Calculated properties

Compound  Space group  Case  experiment  Functional  Remark  Result
Mg4NiCu2  R-3m  (0001) surface, 14.0 Å film  -  HSE06  -  density of states within about 0.2 eV of the Fermi level 0.388 states/eV per atom
Sr2SnO4 (strontium orthostannate)  P4_2/ncm, tetragonal  cadmium-for-tin substitution (Cd_Sn), 1 in 4  undoped Sr2SnO4 (Cmce): optical gap 4.6 eV (roughly, at an unstated temperature, by optical absorption)  DD-r²SCANH  doubtful: the moment doesn't fit the electron count, so bands are partly filled on this k-mesh  theoretical widest gap near the Fermi level 3.168 eV; theoretical gap between filled and empty levels 0.000 eV; net spin moment of the cell 1 μB; largest spin moment on one atom 0.244 μB
PbMn2Br6  -  I substituting for Br (next to 3 Mn) in a sheet, 1 in 18  -  PBEsol  -  electron affinity 4.29 eV
TaTi4C5  I4/m, tetragonal  -  -  BEEF-vdW  -  density of states within about 0.4 eV of the Fermi level 0.225 states/eV per atom